compound, symmetry, system, expt., method, remark, result
Br1 La1 O1, P4/nmm, -, -, r2SCAN+D4, -, magnetic moment 0.0 μB/atom
Cu–0.17% Nb with a grain size of 60 nm and Σ5(310) grain boundaries, -, -, -, "PBE activation and segregation energies in a Korhonen-type stress, solute and void model", -, log₁₀(τ/h) 6.19
Pb2 Pt3 Tl1, P6/mmm, -, -, r2SCAN, -, magnetic moment 0.0 μB/atom
Bi1 Hf4 Y1, Cmcm, -, -, r2SCAN, the magnetic order is undecided, highest magnetic moment on any atom 0.10 μ_B; saturation magnetization 0.04 T; magnitude of the spin polarisation of the Fermi-level density of states 19 %; energy of the lowest non-ferromagnetic order relative to the ferromagnetic state 2 meV per magnetic atom
Cl2 Hg3 Te2, I2_13, -, band gap = 3.0 eV, HSE06, -, theoretical E_gap 3.0 eV
Ca2Si3, Cmcm, -, -, r2SCAN, -, V/N 22 Å³/atom
H2 Na1 O4 V1, Fdd2, "gap: HSE06, wavelength: 589, thickness: 500", -, r2SCAN with independent particles and HSE06's gap, -, spread in the absorption edge across light polarizations 0.35 eV; α at λ = 589 nm 0.00 per μm; maximum theoretical power conversion efficiency (PCE) of a solar absorber layer 500 nm thick 0.0 %; IPA optical dielectric constant 3.17; Abbe's number 31.0
CuZnAs, F-43m, -, -, PBE, -, volumetric mass density 6.55 g cm⁻³; E_compound − E_competing phases 124 meV/atom; cohesion energy 2.53 eV/atom; D(EF) 0.13 per eV per atom
Hf1 Po1 Se1, Pnma, -, -, r2SCAN, -, magnetic moment 0.0 μB/atom
(001)-oriented Al3 Au1 Ir5 Zr1 surface, P4/mmm, alternative termination, -, r2SCAN, -, surface energy 2.0 J m⁻²
Ba2 In1 Te5 Y1, Cmc2_1, -, "band gap = 1.36 eV (powder, diffuse reflectance)", HSE06, -, theoretical E_gap 1.4 eV
(010)-oriented Ga1 O4 Sb1 surface, Cmmm, -, -, r2SCAN+rVV10, -, depth of the valence band maximum below the vacuum level in semilocal DFT 8.22 eV; semilocal EA 6.67 eV
Pa1 Pt1 Zn2, Fm-3m, -, -, r2SCAN, -, ΔEf -0.4 eV/atom
LiMoN2, R3m, -, -, r2SCAN+rVV10, the magnetic order is undecided, magnetic moment 0.1 μB/atom
"+0%-strained GaN channel containing indium in plane 2, under an 11 ML aluminum nitride barrier capped with NbC", -, -, -, our DFT code (LDA), planes in order from the GaN, 2DEG density 21.1 10¹²/cm²; mean height of the potential barrier 2.13 eV; lowest buckling distance among the nitride planes 0.55 angstrom; depth of the 2DEG in the channel 3.46 angstrom; energy splitting between quantized subbands 0.838 eV
Ag3Pd on Pt/Os(0001) at a temperature of 0 °C, -, -, -, VASP (RPBE), -, εd -3.63 eV; lowest second-layer exchange energy 0.12 eV; CO adsorption energy E_ads -1.04 eV; M–CO stretching frequency of atop CO 420 cm-1; coverage of CO 0.25 ML